Computed values

rhombohedral InN4ScY2 [R3m] / DFT (PBE) / calculated band gap 0.87 eV
SnGeSe2 [Pmc21], sheet, 3 layers / HSE06@PBE / calculated band gap 0.97 eV
hexagonal palladium monoselenide [P6_3/mmc] / DFT (r2SCAN) / electronic density of states near the Fermi level (within about 0.4 eV) 0.508 states/eV per atom
(11-20) rhombohedral AgHg2InY4 surface [R-3m], 5.2 Å thick layer / DFT (PBEsol) / surface energy 1.07 J/m2
monoclinic CaCd4Sb4Sr [C2/m] / DFT (PBE) / formation energy per atom -0.49 eV/atom
monoclinic Ge3Si4Sn [Cm] / DFT (PBE) / a 6.971 angstrom / b-axis length 4.023 angstrom / length of lattice vector c 13.31 angstrom / theoretical density 3.995 g/cc / mean NN distance 2.445 angstrom / average distance from Ge to its 4 nearest neighbors 2.485 angstrom
M-yttrium orthotantalate, Zr_Y, substitution level 1/4 / DFT (LDA) / calculated maximum bandgap in the neighbourhood of the Fermi energy 3.627 eV / calculated HOMO-LUMO energy gap ΔE_HL 0.000 eV [measured: undoped YTaO4 (C2/c): band gap = 5.0 eV (transmittance)]
Mg2Ga3AlO8 [Cm], F substituting for O (site 6 of 6), 6.25% F / r2SCAN0 / calculated maximum bandgap in the neighbourhood of the Fermi energy 3.901 eV / calculated HOMO-LUMO energy gap ΔE_HL 0.000 eV